{"formula": "Ta3Nb3C2S4", "sg": "P-3m1", "xc": "MACE-MPA-0 (machine-learned potential)", "V/N [Å³/atom]": 14.5}
{"formula": "NbN", "sg": "Fm-3m", "xc": "DFT (PBEsol)", "V/N [Å³/atom]": 10.5, "experimental value": "volume 10.52 Å³/atom (diffraction)"}
{"formula": "Li2MnF6", "sg": "P42/mnm", "xc": "PET-OMat-S+D3(BJ) (machine-learned potential)", "V/N [Å³/atom]": 10.4, "experimental value": "Li2MnF6 (P-3m1): volume 10.44 Å³/atom (diffraction)"}
{"formula": "tetragonal Ru2Ge3", "xc": "MACE-MPA-0 (machine-learned potential)", "V/N [Å³/atom]": 15.6, "experimental value": "volume 14.76 Å³/atom (diffraction)"}
{"formula": "In3AlN4", "sg": "Pm", "xc": "r2SCAN meta-GGA", "V/N [Å³/atom]": 14.2}
{"formula": "LiMnF3", "sg": "R-3", "xc": "DFT (PBE)", "remark": "not the ground state", "V/N [Å³/atom]": 11.6}
{"formula": "PtSb4", "sg": "Ccce", "xc": "r2SCAN meta-GGA", "V/N [Å³/atom]": 25.5}
{"formula": "NbW3", "sg": "Ama2", "xc": "r2SCAN meta-GGA", "V/N [Å³/atom]": 16.7}
{"formula": "Li5F3Cl2", "sg": "R-3m", "xc": "r2SCAN meta-GGA", "V/N [Å³/atom]": 11.2}
{"formula": "Sc2Ge2Te5", "sg": "P-3m1", "case": "biaxial ε_∥ = +1.5%, (0001) plane", "xc": "DFT-LDA", "V/N [Å³/atom]": 27.7}
{"formula": "chalcopyrite CuAlSe2", "xc": "PW91", "V/N [Å³/atom]": 22.7, "experimental value": "volume 21.54 Å³/atom (diffraction)"}
{"formula": "rhombohedral Bi", "sg": "R-3m", "case": "-0.5% biaxial strain in the (0001) plane", "xc": "DFT-LDA", "V/N [Å³/atom]": 33.3, "experimental value": "unstrained Bi (R-3m): volume 34.99 Å³/atom (4 K, diffraction)"}
{"formula": "Sn2Sb2Se5", "sg": "Cm", "case": "biaxial ε_∥ = +2.4%, (001) plane", "xc": "PET-OMat-S (machine-learned potential)", "V/N [Å³/atom]": 30.4}
{"formula": "Cs2IBr", "sg": "Fm-3m", "case": "biaxial ε_∥ = +0.8%, (001) plane", "xc": "DFT (PBEsol)", "V/N [Å³/atom]": 42.9}
{"formula": "Ge", "xc": "r2SCAN meta-GGA", "V/N [Å³/atom]": 22.9, "experimental value": "volume 22.64 Å³/atom (298 K, diffraction)"}
{"formula": "HfZrMo2N4", "sg": "Pmm2", "case": "biaxial ε_∥ = +1%, (001) plane", "xc": "SevenNet-0 (machine-learned potential)", "V/N [Å³/atom]": 11.2}
{"formula": "LaScAl2O6", "sg": "Fm-3m", "xc": "RPBE", "V/N [Å³/atom]": 10.7}
{"formula": "smithsonite (ZnCO3)", "sg": "R-3c", "xc": "revPBE", "V/N [Å³/atom]": 10.1, "experimental value": "volume 9.39 Å³/atom (diffraction)"}
{"formula": "BaSrZr2O6", "sg": "Pmm2", "xc": "rigid-ion Morse (force field)", "remark": "doubtful", "V/N [Å³/atom]": 14.6}
{"formula": "Na3YBr6", "sg": "Fm-3m", "xc": "DFT (PBEsol)", "V/N [Å³/atom]": 33.7}
{"formula": "K4Cl3Br", "sg": "Pmmm", "xc": "DFT-LDA", "V/N [Å³/atom]": 25.2}
{"formula": "Th2Zn17-type Th2Co17", "case": "uniaxial strain ε = +1.5% along [11-20]", "xc": "CHGNet 0.3.0 (machine-learned potential)", "V/N [Å³/atom]": 12.9}
{"formula": "In6NP2As3", "sg": "P3m1", "xc": "SCAN", "V/N [Å³/atom]": 25.1}
{"formula": "InS", "sg": "P63/mmc", "xc": "PBE+D3(BJ)", "V/N [Å³/atom]": 26.4, "experimental value": "InS (Pnnm): volume 23.29 Å³/atom (diffraction)"}
{"formula": "IrPt2PdSi4", "sg": "Pm", "case": "biaxial ε_∥ = +1%, (001) plane", "xc": "r2SCAN meta-GGA", "V/N [Å³/atom]": 15.0}
{"formula": "orthorhombic MgGeN2", "sg": "Pna21", "xc": "DFT (PBEsol)", "V/N [Å³/atom]": 12.0}
{"formula": "HfTa2NbO8", "sg": "Imm2", "case": "-2% uniaxial strain along [010]", "xc": "r2SCAN meta-GGA", "V/N [Å³/atom]": 11.9}
{"formula": "HfSc3", "sg": "P-6m2", "xc": "PET-OMAD-S (machine-learned potential)", "V/N [Å³/atom]": 22.9}
{"formula": "Zn2SeTe", "sg": "R3m", "xc": "PET-OMAD-S+D3(BJ) (machine-learned potential)", "V/N [Å³/atom]": 24.3}
{"formula": "SnCd3Se2Te2", "sg": "P4mm", "xc": "rev-vdW-DF2", "V/N [Å³/atom]": 26.6}
{"formula": "Pb2HfSnO6", "sg": "Pmm2", "xc": "DFT (PBEsol)", "V/N [Å³/atom]": 13.9}
{"formula": "Zn2SSe", "sg": "P-4m2", "xc": "DFT (PBE)", "V/N [Å³/atom]": 21.8}